| crystal | space group | system | method | computed smallest direct gap [eV] | expt. |
|---|---|---|---|---|---|
| CsYHgSe3 | Cmcm | +2% biaxial strain in the (001) plane | DFT-PBEsol | 1.343 | unstrained CsYHgSe3 (orthorhombic, Cmcm): band gap = 2.54 eV (single crystal, (001) face, measured on (001) crystal face) |
| boron monoarsenide (BAs) | F-43m, #216 | on the lattice of BP | GW (G0W0 from PBE) | 4.390 | unstrained BAs (F-43m): smallest direct gap = 4.12 eV (298 K, ellipsometry) |
| ordered Ga0.75Al0.25N | P3m1, #156 | - | GW (G0W0 from PBE) | 3.597 | Ga0.75Al0.25N (alloy, P63mc): band gap = 3.95 eV (film, 106 nm, 300 K, spectroscopic ellipsometry) |
| Lu2Ba3S6 | I4/mmm, #139 | - | DFT-PBE | 1.526 | - |
| GaScLaN3 | P3m1, #156 | - | DFT-PBE | 0.998 | - |
| 8H-SiC | P63mc | - | DFT (r2SCAN) | 3.275 | SiC (3C, F-43m): smallest direct gap = 6.0 eV (298 K) |
| AuKH2O2 | Pm, #6 | - | DFT (r2SCAN) | 1.115 | - |
| cotunnite hafnium(IV) oxide | - | -0.75% biaxial strain in the (100) plane | DFT (r2SCAN) | 3.843 | unstrained HfO2 (phase not stated): smallest direct gap = 5.9 eV |
| orthorhombic strontium zirconium trioxide | Pnma, #62 | -2% uniaxial strain along [010] | PBE0@PBE | 6.447 | - |
| rutile TiO2 | P42/mnm | -1.5% biaxial strain in the (001) plane | PBE0 | 4.029 | unstrained TiO2 (rutile, P42/mnm): smallest direct gap = 3.2 eV |
| ordered BaZr0.5Hf0.5O3 | P4/mmm, #123 | started as P4/mmm | SCAN | 3.999 | - |
| AgAuO8Cl2 | R3m, #160 | - | DFT (LDA) | 1.099 | - |
| TiZrO4 | Cmmm | at 5 GPa | RPBE | 2.432 | TiZrO4 (alloy, Pbcn) at ambient pressure: band gap = 3.65 eV (diffuse reflectance at room temperature) |
| tetragonal zirconium(IV) oxide | - | at 1.5 GPa | GW (G0W0 from PBE) | 5.688 | ZrO2 (tetragonal, P42/nmc): smallest direct gap = 5.87 eV (film, nanostructure, 5 nm layers in Al2O3 nanolaminate, Al2O3 absorption subtracted, optical transmission and reflection) |
| HfMg2GeO6 | R3, #146 | +1.5% biaxial strain in the (0001) plane | DFT-PBE | 3.522 | - |
| sodium metaphosphate (NaPO3) | R-3c, #167 | +3% biaxial strain in the (0001) plane | HSE06@PBE | 5.641 | - |